First-principles data

Al₂Si (I4/mmm) | DFT (PBE) | volume per atom 15.7 A^3/atom
α-cobalt metal | MEAM (force field) | volume per atom 11.1 A^3/atom; vs observed: volume = 11.07 Å³/atom (diffraction)
ordered Ga₀.₅Al₁.₅O₃ (Cm), uniaxial [100] strain of +1% | PET-MAD-S 1.6+D3(BJ) (machine-learned potential) | volume per atom 9.6 A^3/atom
Cd₆S₂SeTe₃ (P31m) | Stillinger-Weber (force field) | volume per atom 29.7 A^3/atom